Simulation summary

| formula | symmetry | case | method | remark | result | lab value |
|---|---|---|---|---|---|---|
| ClEuF | P4/nmm, no. 129 | (100) facet, 4.0 Å slab | PBEsol | - | mean distance to the nearest neighbour 2.537 Å; distance between the film's outermost nuclei 3.180 Å; shortest distance between two atoms 2.392 Å | - |
| CaBSi | P-6m2 | (11-20) surface, 8.8 Å film | r2SCAN | doubtful | work function 3.4 eV | - |
| GeNiPt$_{5}$Si$_{2}$ | I-4m2, no. 119 | (100) facet, 5.8 Å slab | r2SCAN | doubtful: the cell's symmetry or starting geometry may have kept it from a lower structure | mean distance to the nearest neighbour 2.381 Å; distance between the film's outermost nuclei 4.480 Å; shortest distance between two atoms 2.318 Å | - |
| Bi3Sb3S4Te5 | P1 | - | BEEF-vdW | doubtful: it includes the strain energy of another functional's geometry | formation energy -0.2 eV per atom | - |
| Au$_{3}$Cu | Pm-3m, no. 221 | substitutional Sb impurity at the Au site, 1/24 substitution | HSE06 | doubtful | density of states within about 0.4 eV of the Fermi level 0.261 states/eV per atom | - |
| SrSn2Te3 | Immm | (010) surface, 9.6 Å film | HSE06 | - | calculated smallest direct gap 1.256 eV | - |
| A15 SnTa$_{3}$ | - | - | PET-MAD-S 1.6 (machine-learned potential) | - | volume 18 Å³ per atom | volume = 18.36 Å³/atom (diffraction) |
| Fe6MnCo2 | R-3 | - | PBEsol | - | formation energy 0.0 eV per atom | - |
| Hf2S3Se | P-3m1 | sheet, 2 layers | HSE06+D3 | - | mean distance to the nearest neighbour 2.555 Å; height between the outermost atoms 9.427 Å; mean spacing of the layers 6.187 Å | - |
| ilmenite-type CaO$_{3}$Sn | - | substitutional Bi impurity at the Sn site, 1/8 substitution | LAK | - | net spin moment of the cell 1 μB; largest spin moment on one atom 0.162 μB | - |
| AuSc$_{4}$Se$_{3}$ | P2/c, no. 13 | - | LDA | - | density of states within about 0.4 eV of the Fermi level 0.577 states/eV per atom | - |
| Br$_{4}$Cs$_{2}$I$_{2}$Tc | I4/mmm, no. 139 | neutral Tc vacancy, periodic cell with 36 atoms | PBEsol | doubtful: a missing or small moment may come from starting with too little spin, or none | density of states within about 0.4 eV of the Fermi level 0.765 states/eV per atom | - |
| AlC$_{2}$SbZr$_{4}$ | P-6m2, no. 187 | neutral Al antisite on the Zr site (site 2 of 2), periodic cell with 32 atoms | r²SCAN+D3(BJ)-ATM+SOC | - | density of states within about 0.4 eV of the Fermi level 0.403 states/eV per atom | - |
| A15 Fe | - | - | PBEsol | - | density of states within about 0.2 eV of the Fermi level 1.212 states/eV per atom; spin polarisation near the Fermi level 55.96 %; largest spin moment on one atom 2.131 μB | Fe (fcc, Fm-3m): ordered moment = 0.7 μB (for Fe, metastable fcc phase) |
| F$_{2}$NaO$_{2}$V | P2$_{1}$, no. 4 | substitutional Ti impurity at the vanadium site, 1/4 substitution | PBEsol | - | substitution energy 0.5 eV | - |
| Lu$_{2}$O$_{4}$Sr | Fddd, no. 70 | - | HSE06 | - | calculated widest gap near the Fermi level 4.923 eV; calculated gap between filled and empty levels 4.923 eV | - |
| RuTiV$_{2}$ | F-43m, no. 216 | (110) facet, 10.6 Å slab | HSE06 | - | work function 4.5 eV | - |
| Se$_{3}$Sn$_{2}$ | Pnma, no. 62 | (010) facet, 4.0 Å slab | r2SCAN | - | ionization energy 6.0 eV | - |
| Ba$_{2}$IKO$_{6}$ | R-3, no. 148 | neutral O vacancy, 30-atom supercell, referenced to the pure elements | r²SCAN+rVV10 | doubtful: it includes the strain energy of another functional's geometry | formation energy 2.9 eV | - |
| thortveitite-type In$_{2}$O$_{7}$Si$_{2}$ | - | substitutional W impurity at the Si site, doped with 25% tungsten | r2SCAN | - | lattice constant a 6.597 Å; lattice constant b 8.758 Å; lattice constant c 4.907 Å; mean distance from the doped site to its 4 nearest neighbours 1.901 Å; change in volume per atom 5.046 % | - |
| CdHg$_{3}$Te$_{7}$Zn$_{3}$ | R3m, no. 160 | neutral Te vacancy (site 2 of 7), periodic cell with 42 atoms | r2SCAN | - | mean outward shift of the defect site's first shell of neighbours -0.433 Å; largest shift of a host atom 0.992 Å | - |
| SeZn | - | substitutional Pb impurity at the Zn site, doped with 12.5% lead | r2SCAN | - | lattice constant a 5.823 Å; mean distance from the doped site to its 4 nearest neighbours 2.806 Å; change in volume per atom 8.583 % | - |
| NPdTi$_{2}$ | P6$_{3}$/mmc, no. 194 | neutral N vacancy, 32-atom supercell, referenced to the pure elements | r²SCAN+SOC | - | formation energy 4.3 eV | - |
| Ca$_{5}$GeZn$_{4}$ | P4/mmm, no. 123 | - | HSE06 | doubtful: it includes the strain energy of another functional's geometry | formation energy -0.2 eV per atom | - |
| Li3PS4 | Pmn21 | Sb substituting for S (site 1 of 3), 1 in 16 | PBEsol | - | net spin moment of the cell 1 μB; largest spin moment on one atom 0.289 μB | - |
| S$_{3}$Sc$_{2}$ | Fddd, no. 70 | (010) facet, 5.1 Å slab | HISS | - | ionization energy 6.7 eV | - |
| BiN$_{2}$STi$_{4}$ | P-6m2, no. 187 | (11-20) facet, 4.8 Å slab | HSE06 | - | density of states within about 0.2 eV of the Fermi level 0.391 states/eV per atom | - |
| Ir$_{3}$Ru | Pm-3m, no. 221 | (111) facet, 6.6 Å slab | PBEsol | - | surface energy 2.7 J/m² | - |
| CoOs3Ga | Cm | - | PBEsol | - | mean distance from Os to its 12 nearest neighbours 2.655 Å; mean distance from Co to its 12 nearest neighbours 2.653 Å | - |
| Fe$_{5}$Ga | C2/m, no. 12 | - | HSE06 | - | magnetic moment 2.4 μB per atom | - |
| GaPd$_{3}$Pt$_{12}$ | P4/mmm, no. 123 | neutral Pt vacancy (site 4 of 5), 32-atom supercell, referenced to the pure elements | PBEsol | - | formation energy 1.1 eV | - |
| Zr3W3Al2C4 | P-3m1 | - | r²SCAN+SOC | - | density of states within about 0.4 eV of the Fermi level 0.353 states/eV per atom | - |